Computed values

According to PBE+D3, fluorite-type AuGa₂ (at 5 GPa) has a density of states within about 0.2 eV of the Fermi level of 0.280 states/eV per atom and a mean Fermi velocity of 11.51 10⁵ m/s. According to GGA-PBEsol, VZrCSi (P4/mmm) (on the lattice of HfZrCSi) has a density of states within about 0.2 eV of the Fermi level of 0.723 states/eV per atom, a mean Fermi velocity of 2.838 10⁵ m/s, a largest spin moment on one atom of 0.007 μB and a spin polarisation near the Fermi level of 6.07 %. At the r²SCAN level, Mo (Im-3m) (+1% uniaxial strain along [111]) shows a density of states within about 0.2 eV of the Fermi level of 0.564 states/eV per atom, a mean Fermi velocity of 8.401 10⁵ m/s, a Drude plasma energy (mean over directions) of 8.641 eV, a Drude plasma energy (in the basal plane) of 8.629 eV, a Drude plasma energy (along c) of 8.664 eV and a resistivity times mean free path, ρλ (mean over directions) of 6.262 10⁻¹⁶ Ω m². In experiments on Mo (Im-3m), the product of resistivity and mean free path is 6.2 10⁻¹⁶ Ω m² (film, 295 K, by Fuchs' model, Fuchs-Sondheimer fit of resistivity against thickness). In experiments on unstrained Mo (Im-3m), the plasma energy is 7.5 eV, the plasma energy is 7.46 eV (by Drude fit to optical constants) and the plasma energy is 5.78 eV (from infrared Drude fit, optical). According to r²SCAN, NiAs-type PtSn (P63/mmc) has a density of states within about 0.2 eV of the Fermi level of 0.342 states/eV per atom, a mean Fermi velocity of 11.07 10⁵ m/s, a Drude plasma energy (mean over directions) of 7.434 eV, a Drude plasma energy (in the basal plane) of 8.101 eV, a Drude plasma energy (along c) of 5.877 eV and a resistivity times mean free path, ρλ (mean over directions) of 10.19 10⁻¹⁶ Ω m².